Formula & Space group & System & Method & Remark & Result & expt. \\
\hline
Si2GeO6 & C222 & -2% biaxial strain in the (010) plane & HSE06@PBE & - & calculated smallest direct gap 6.736 eV & - \\
Ta2NbVO10 & Pm & - & DFT-LDA & - & hole mass (harmonic mean over directions) 1.920 m_e & - \\
Al2PAs & R3m & +1% biaxial strain in the (0001) plane & PET-MAD-S 1.6 (machine-learned potential) & - & volume 22.0 Å³ per atom & - \\
Pd3Cu & Cmmm & +0.8% biaxial strain parallel to (001) & MEAM (force field) & - & energy relative to the unstrained cell 1.264 meV/atom; mean in-plane stress, positive in tension 1.830 GPa & - \\
CdSnAl4O8 & F-43m & - & SevenNet-l3i5 (machine-learned potential) & - & formation energy -2.34 eV per atom & - \\
Mn3Fe3Sn2 & P-6m2 & +1% biaxial strain parallel to (0001) & GGA-PBE & - & magnetic moment 1.39 μB per atom & - \\
Hf2ZrVTe8 & P-3m1 & - & DFT-LDA & - & density of states within about 0.4 eV of the Fermi level 0.487 states/eV per atom; spin polarisation near the Fermi level 28.65 %; largest spin moment on one atom 1.263 μB & - \\
fluorite-type Al2Cu & - & - & DFT-LDA & - & lowest optical phonon at the zone centre (negative if imaginary) 269.6 cm⁻¹ & - \\
hexagonal BN & - & +2% biaxial strain parallel to (0001) & BLYP & doubtful & hole mass (harmonic mean over directions) 0.999 m_e & - \\
Ce2RuBiO6 & P4/mmm & - & GGA-PBEsol & doubtful & density of states within about 0.2 eV of the Fermi level 2.138 states/eV per atom; spin polarisation near the Fermi level 92.19 %; largest spin moment on one atom 1.052 μB & - \\
TiSn3S8 & R-3m & on the lattice of ZrSn3S8 & PET-OMat-S (machine-learned potential) & without LO-TO splitting & highest zone-center phonon 312 cm⁻¹ & - \\
hexagonal Co2Ge & P63/mmc & - & GGA-PBE & - & volume 11.6 Å³ per atom & - \\
YLuSi2O7 & C2 & ε = +1.6% along [001], all other strain components zero & HSE06@PBE & - & calculated smallest direct gap 6.610 eV & - \\
MnP4 & I4/mmm & started as Immm & GGA-PBEsol & not the ground state & density of states within about 0.2 eV of the Fermi level 0.524 states/eV per atom; spin polarisation near the Fermi level -9.04 %; largest spin moment on one atom 1.589 μB; energy relative to the I4/mmm structure -0.15 meV/atom & - \\
theta-TaN & - & +2.4% (0001) biaxial strain, out-of-plane dimension fixed & MACE-MPA-0 (machine-learned potential) & - & lowest optical phonon at the zone centre (negative if imaginary) 384.4 cm⁻¹ & - \\
ordered MoS0.5SeTe0.5 & P3m1 & ε = -2.25% along [0001], all other strain components zero & B3LYP & - & calculated band gap 1.14 eV & - \\
GeS & - & 2D form & DFT-LDA & - & ionization energy 5.01 eV & - \\
BaFe2P2O8 & P-1 & under uniaxial strain of +0.8% in the [010] direction & r²SCAN & doubtful: the cell's symmetry or starting geometry may have kept it from a lower structure & lattice constant a 4.857 Å; lattice constant c 8.354 Å; density 4.552 g/cm³; mean distance to the nearest neighbour 1.717 Å; shortest distance from Ba to its first shell of neighbours 2.852 Å; longest distance from Ba to its first shell of neighbours 3.571 Å & - \\
Ti2CN & R-3m & - & GGA-PBE & - & volume 9.9 Å³ per atom & - \\
ordered Mg0.6Zn0.4O & R-3m & at 2 GPa & GGA-PBE & - & electron effective mass 0.31 electron masses & - \\
FeCoPtNi & Pmmm & - & GGA-PBE & - & longest distance from Co to its first shell of neighbours 2.615 Å & - \\
TaSnS4 & - & sheet & r²SCAN & - & density of states within about 0.2 eV of the Fermi level 0.406 states/eV per atom & - \\
ScPb2NbO6 & Pmm2 & under uniaxial strain of -0.8% in the [010] direction & HSE03 & - & calculated smallest direct gap 3.270 eV & unstrained ScPb2NbO6 (alloy, Pm-3m): band gap 3.2 eV (optical absorption edge) \\
Ti7Ag3Al4 & P4mm & - & EAM (force field) & - & bulk modulus 83 GPa & - \\